SnSe2, freestanding sheet, +2.4% biaxial strain in its plane | PBE | ionization potential: 6.24 eV
Sn3Ge4Si3 [Cm], -3% biaxial strain in the (001) plane | optB88-vdW | DOS within ~0.2 eV of E_F: 0.118 states/eV per atom
TiN [Fm-3m], on the lattice of ZrN | RPBE | elastic constant C44: 117.7 GPa | ν (Hill average): 0.152 | longitudinal acoustic velocity (polycrystalline average): 6.509 km s⁻¹ | polycrystalline transverse sound velocity: 4.171 km s⁻¹ | elastic Debye temperature θ_D: 590.5 K [experimental value: unstrained TiN (cubic, Fm-3m): Poisson's ratio = 0.19; unstrained TiN (rock-salt (B1), Fm-3m): Debye temperature = 636 K]
Nb2TiVO8 [C2/m], +3% shear strain between [010] and [001] | PBE | magnetization M: 0.22 μB/atom
L12 FePt3 [Pm-3m] | PBEsol (remark: not the ground state) | magnetization M: 1.08 μB/atom [experimental value: Fe0.25Pt0.75 (alloy, Fm-3m): saturation moment per atom = 0.94 μB (4.2 K, magnetization)]
HfTaSiGe [Pmm2] | PBE | enthalpy of formation: -0.28 eV atom⁻¹
RuPtNi2Ge4 [Pm] | MACE-MPA-0 (machine-learned potential) (remark: without LO-TO splitting) | highest Γ-point phonon frequency: 261 cm-1
KZnP [P63/mmc], +2% biaxial strain in the (0001) plane | GW (G0W0@PBEsol) | computed E_gap: 1.36 eV
diamond-cubic Ge | PBEsol | bulk modulus: 68 GPa [experimental value: bulk modulus = 77.2 GPa (isothermal)]
Sc2InN3 [Immm], -2.4% biaxial strain in the (001) plane | RPBE | volume per atom: 11.9 Å3/atom
Ba2SnTiO6 [P4/mmm] | PBE | computed E_gap: 1.65 eV
LaNi2GaSi [I4mm] | RPBE (remark: doubtful: it includes the strain energy of another functional's geometry) | enthalpy of formation: -0.60 eV atom⁻¹